Calculated properties

Heusler Ru₂MnSi (space group Fm3̄m, No. 225) by BLYP (remark: in its own antiferromagnetic order) -> magnetic moment 0.00 μB per atom
tellurobismuthite (bismuth telluride) by revPBE+D3 -> bulk modulus 42 GPa; vs experiment: bulk modulus 37.4 GPa (at room temperature)
Nb₂AlC MAX phase (space group P6₃/mmc, No. 194) by HSE06 hybrid DFT -> elastic constant C33 313 GPa, elastic constant C44 152 GPa, elastic constant C66 116 GPa
rutile-type nickel fluoride by rVV10 -> isotropic shear modulus 35.9 GPa, isotropic Young's modulus 97.9 GPa, isotropic Poisson's ratio 0.362, elastic constant C11 133 GPa, elastic constant C12 114 GPa, elastic constant C13 92.2 GPa; vs experiment: shear modulus 45.2 GPa (single crystal, Voigt-Reuss-Hill average of measured single-crystal constants), Poisson's ratio 0.331 (rutile, 300 K, Hill average from single-crystal elastic constants, ultrasonic pulse), C11 145 GPa (300 K, ultrasonic pulse superposition), C12 110.4 GPa (300 K, ultrasonic pulse superposition), C13 90.9 GPa (300 K, ultrasonic pulse superposition)
RuIn₃ (space group P4₂/mnm, No. 136) by BEEF-vdW -> lattice constant a 7.138 Å, lattice constant c 7.403 Å; vs experiment: a = 7.003, c = 7.247 Å (diffraction)
monazite lanthanum phosphate by RPBE -> static dielectric constant 15.3; vs experiment: static permittivity 11.1 (ceramic, at microwave frequency)
antifluorite potassium oxide, on the r2SCAN structure by AFQMC -> cohesive energy 2.66 eV per atom; vs experiment: cohesive energy 185 kcal/mol, or 2.67 eV per atom (298 K)
cubic magnesium stannide by r2SCANh -> formation energy -0.28 eV per atom; vs experiment: formation enthalpy -76.57 kJ/mol (antifluorite, 300 K)
orthorhombic chromium monoboride by vdW-DF2 -> formation energy -0.34 eV per atom; vs experiment: formation enthalpy -75.31 kJ/mol (298 K)
half-Heusler MnNiSb (space group F4̄3m, No. 216) by LAK -> lattice constant a 6.002 Å; vs experiment: a = 5.945 Å (295 K, powder X-ray diffraction)
LiSAF (space group P3̄1c, No. 163) by BEEF-vdW -> volume 13.5 Å³ per atom
sodium indate (space group R3̄m, No. 166), on the r2SCAN structure by B3LYP -> computed least direct gap 4.00 eV; vs experiment: band gap 3.9 eV (rhombohedral delafossite, powder, diffuse reflectance spectroscopy)
rutile manganese(II) fluoride (space group P4₂/mnm, No. 136) by DFT (PBEsol) -> electronic permittivity 3.04; vs experiment: electronic permittivity 2.25 (rutile, single crystal, along c, infrared reflectivity)
8H hexagonal perovskite LiBa₄Ta₃O₁₂ by revPBE+D3 -> volume 14.0 Å³ per atom; vs experiment: volume 13.91 Å³/atom (diffraction)
TmPO4 (space group I41/amd) by RPBE (remark: 4f levels left out) -> computed least direct gap 5.88 eV
cobalt triantimonide skutterudite by AM05 -> isotropic shear modulus 63.6 GPa, isotropic Young's modulus 156 GPa, isotropic Poisson's ratio 0.230, elastic constant C11 205 GPa, elastic constant C12 42.3 GPa, elastic constant C13 42.3 GPa; vs experiment: shear modulus 57 GPa (skutterudite, 298 K, 95% dense), Young's modulus 148 GPa (ultrasound and nanoindentation), Poisson's ratio 0.2 (skutterudite, 298 K, 99% dense)